1. Pd2InAl in P4/mmm: HSE06 volume per atom 16 Å³ per atom
2. AuCuGa2Se4 in I-4: SevenNet-l3i5 (machine-learned potential) volume per atom 24 Å³ per atom
3. Lu2S3 in Pnma: PET-OMat-S+D3(BJ) (machine-learned potential) volume per atom 20 Å³ per atom
4. ScTiAg8 in P4/m: r2SCAN volume per atom 17 Å³ per atom
5. CsLiGeF6 in P312: r2SCAN volume per atom 17 Å³ per atom
6. Sr2Sb2O2S3 in C2/m: PBEsol volume per atom 21 Å³ per atom
7. Au2CdSiSe3Te in Cm: PET-OMat-S (machine-learned potential) volume per atom 27 Å³ per atom
8. Ti3CuAl2 in P3m1: r2SCAN+SOC volume per atom 16 Å³ per atom
9. PdPtGe2 in Pmn21: r2SCAN volume per atom 16 Å³ per atom
10. Mg2CdAu3Zn2 in Immm: SevenNet-0 (machine-learned potential) volume per atom 18 Å³ per atom
11. ZrAg2 in I4/mmm: optB88-vdW volume per atom 19 Å³ per atom
12. ScO2 in C2/m, +1.5% [100] uniaxial strain: BLYP volume per atom 11 Å³ per atom
13. Ag6Si in C2/m: PBEsol volume per atom 16 Å³ per atom
14. Ag2H6N2IBr in Pm: TM volume per atom 14 Å³ per atom
15. Ga4AlBN6 in R3, +2% [0001] uniaxial strain: PBEsol volume per atom 10 Å³ per atom
16. PtPdSi in F-43m: TM volume per atom 15 Å³ per atom
17. MgSnO3 in R32: rigid-ion Morse (force field) volume per atom 11 Å³ per atom
18. ordered CuGeS0.5Te1.5 in R3m: N12 volume per atom 21 Å³ per atom
19. ordered In0.6Ga0.4As in Imm2: r2SCAN volume per atom 26 Å³ per atom
20. Mg2HfZr3In6 in I4mm, at 4.5 GPa: HSE06 volume per atom 21 Å³ per atom
21. CB4Cl6O in R3m: LDA volume per atom 19 Å³ per atom [lab value: volume = 22.69 Å³/atom (292 K, diffraction)]
22. GaS in R-3m: r2SCAN+D3(BJ) volume per atom 22 Å³ per atom [lab value: GaS (P63/mmc): volume = 21.57 Å³/atom (diffraction)]
23. Ba2Ag2AsP in P-6m2: PBEsol volume per atom 26 Å³ per atom
24. VTi3C4 in Cmmm: LAK volume per atom 10 Å³ per atom